Within optB88-vdW, B1 C2 Tl2 (I4/mmm, No. 139) is found to have a calculated energy gap of 0.00 eV.

Within LDA, CoPt6Si (P4/mmm) is found to have a net magnetization of 0.00 μ_B/atom.

Within r²SCAN+SOC, TaRuSb (F-43m) is found to have a bulk modulus B0 of 191 GPa.

Al2GaP2As (P3m1) was studied in PET-MAD-S 1.6 (machine-learned potential), where its cell volume per atom equals 21.2 Å³/atom.

Within PBE, LuNbO4 (Cmmm) is found to have a lowest optical phonon frequency at Γ (imaginary shown as negative) of -183.5 1/cm.

fcc elemental cadmium was studied in WC, where its DOS within ~0.2 eV of EF equals 0.350 states/eV per atom, its second-order elastic constant C11 equals 91.77 GPa, its second-order elastic constant C12 equals 48.85 GPa and its second-order elastic constant C44 equals -1.14 GPa.

caesium lead fluoride (CsPbF3) (Pm-3m, No. 221) (with the lattice vectors of CsCaF3) was studied in PBEsol, where its effective mass of electrons equals 0.30 m₀.

B3 Ga2 P5 (Imm2, No. 44) was studied in HSE06@PBE, where its calculated minimum direct band gap equals 1.463 eV.

Mo1 N3 W2 (P-6m2, No. 187) was studied in PBEsol, where its cell volume per atom equals 10.1 Å³/atom.

Within r2SCAN, Ge9 Pb1 (Imm2, No. 44) is found to have a cell volume per atom of 24.4 Å³/atom.

Ruddlesden–Popper Sr2FeO3F (under biaxial strain of +1% in the (001) plane, other dimensions fixed) was studied in PBE (remark: doubtful), where its DOS within ~0.4 eV of EF equals 0.257 states/eV per atom, its spin polarization P close to the Fermi level equals -60.45 % and its strain energy Es equals 1.170 meV atom⁻¹.

Within HSE06@PBE, S1 Se1 Sn1 (Cm, No. 8) (under biaxial strain of +1.6% in the (001) plane, other dimensions fixed) is found to have a calculated energy gap of 1.40 eV. Experimentally, S1 Se1 Sn1 (alloy, P-3m1) has a band gap of 1.59 eV (nanostructure, diffuse reflectance).

Y4GaN5 (R-3m) was studied in PBE, where its hole effective mass (harmonic mean over directions) equals 0.497 m₀.

Ir2 O8 Ru1 W1 (Pmmm, No. 47) (under biaxial strain of -1.5% in the (001) plane) was studied in PBE, where its distance from Ru to its farthest first-shell neighbor equals 2.007 Å and its ε⊥ (normal to the (001) plane) equals 0.835 %.

Te8 W1 Zr1 (P422, No. 89) was studied in PET-OMat-S (machine-learned potential), where its second-order elastic constant C44 equals 10.14 GPa.

RuRh3 (P63/mmc) was studied in PBE, where its DOS within ~0.2 eV of EF equals 1.477 states/eV per atom.

Cd3 Ga1 N1 (Pm-3m, No. 221) was studied in PET-OMat-S (machine-learned potential), where its lowest optical phonon frequency at Γ (imaginary shown as negative) equals -27.10 1/cm.

Within r2SCAN, Ge1 Si4 Sn5 (R3m, No. 160) is found to have a DOS within ~0.2 eV of EF of 0.151 states/eV per atom.

Co3RuSiGe (Pm) was studied in PBE, where its cell volume per atom equals 11.8 Å³/atom.

Within PBEsol, BST 50/50 (BaSrTi2O6) (Cm, No. 8) (under biaxial strain of -0.8% in the (010) plane) is found to have an effective mass of electrons of 0.61 m₀.

TiGeO4 (Cmmm) (at 7.5 GPa) was studied in PBEsol (remark: doubtful), where its static εr equals 44.1.

An atomically thin sheet of Cl2 N1 P1 Sn2 was studied in r²SCAN+SOC, where its E_form equals -0.29 eV atom⁻¹.

Co1 Hf2 Pt3 Si4 (C222, No. 21) was studied in PET-OMat-S (machine-learned potential) (remark: without LO-TO splitting), where its top zone-centre optical mode equals 541 1/cm.

Within PBEsol, an atomically thin sheet of Hf1 Se1 Te1 is found to have a workfunction of 4.83 eV.

Within PET-OMat-S (machine-learned potential), zinc-blende ZnSe (F-43m) (+3% biaxial strain in the (111) plane, other dimensions held) is found to have a strain energy Es of 16.98 meV atom⁻¹ and a mean biaxial stress (tension positive) of 3.545 GPa.

Mg3V2O8 (Cmce) was studied in PBE+U, where its E_form equals -2.77 eV atom⁻¹.

Within r2SCAN, NbW2MoS8 (P-6m2) (remark: doubtful) is found to have a DOS within ~0.4 eV of EF of 0.181 states/eV per atom.

A sheet of PdSeO3 was studied in PBEsol, where its calculated minimum direct band gap equals 1.389 eV.

Within HSE06@PBE, Cd1 Se1 Te1 Zn1 (P3m1, No. 156) (uniaxial strain ∥ [11-20]: +0.8%) is found to have a calculated energy gap of 1.53 eV.

A sheet of BiSbGa2Te6 was studied in WC (remark: doubtful), where its conduction band minimum below the vacuum level equals 4.62 eV.

Al1 Co1 Nb1 Ru1 (P4mm, No. 99) was studied in PBE, where its ΘD (elastic) equals 420.4 K.

Fe1 Ni3 Pd3 Pt1 (P-4m2, No. 115) was studied in PBEsol, where its net magnetization equals 0.75 μ_B/atom.